| crystal | symmetry | case | method | remark | net spin moment [μB per atom] | lab value |
|---|---|---|---|---|---|---|
| Dy2CuGa | No. 123 | - | PBEsol+SOC | not the ground state | 2.31 | - |
| HgMn6Se7 | I-4m2 | - | MS1 | - | 2.14 | - |
| HoGa2 | No. 227 | - | r²SCAN | doubtful: the cells may be in different spin or electronic states, so their differences needn't come from the stated change | 1.22 | - |
| PdFeCl4 | No. 82 | moments alternating up-down-up-down | rMS-RPBEl | - | 0.00 | - |
| Cr2PdTe6 | No. 162 | external pressure of 2 GPa | HSE | - | 0.59 | - |
| CrPt2In | No. 123 | +2.4% biaxial (001) strain at constant perpendicular cell length | MN15-L | - | 0.00 | - |
| ScCr2AlO6 | No. 146 | -0.8% [0001] uniaxial strain | GGA-PBEsol | - | 0.60 | - |
| Mn4CoIr7Al4 | No. 215 | - | GGA-PBEsol | - | 1.00 | - |
| L12 Ni3Fe | - | (111) in-plane biaxial strain of +4.5% | MS2 | doubtful: the run may have ended in a false, metastable or unconverged electronic or spin state | 1.31 | unstrained Ni3Fe (Pm-3m): saturation moment per atom 1.183 μB (magnetic induction) |
| Nb2MnTe4 | No. 12 | parallel (FM) spin order | mBEEF | - | 0.64 | - |
| Ti2CoAl3 | No. 65 | - | SOGGA11 | - | 0.17 | - |
| C14H26NiO6 | No. 2 | - | r2SCAN+rVV10 | - | 0.04 | - |
| CrTi3P4 | No. 10 | - | HSE | not the ground state | 0.45 | - |
| SrMnO3 | No. 167 | spin-polarized, FM | DFT-LDA | - | 0.60 | - |
| Ti3Rh6Fe2Ir | No. 12 | - | r²SCAN | - | 0.69 | - |
| CoPt2Pd | No. 123 | parallel (FM) spin order | PBEsol+SOC | - | 0.67 | - |
| NbMnRuGa | F-43m | -3% biaxial strain in the (001) plane | r2SCAN+rVV10 | - | 0.24 | - |
| Co9ZnGa2 | No. 123 | external pressure of 8 GPa | GAM | - | 1.12 | - |
| CsRb2RhO4 | No. 119 | -2% [001] uniaxial strain | HSE | - | 0.25 | - |
| FePd2Ga | No. 123 | - | r²SCAN | - | 0.84 | - |
| K2MnCl4Br2 | No. 139 | +1.2% [001] uniaxial strain | DFT-LDA | - | 0.33 | - |
| PdNi2Al | No. 123 | - | GGA-PBEsol | - | 0.16 | - |
| UPS | P4/nmm | - | HSE | - | 0.89 | saturation moment per atom 0.3433 μB (single crystal, 20 K, vibrating-sample magnetometry) |
| VGa12 | No. 204 | - | DFT-LDA | - | 0.02 | - |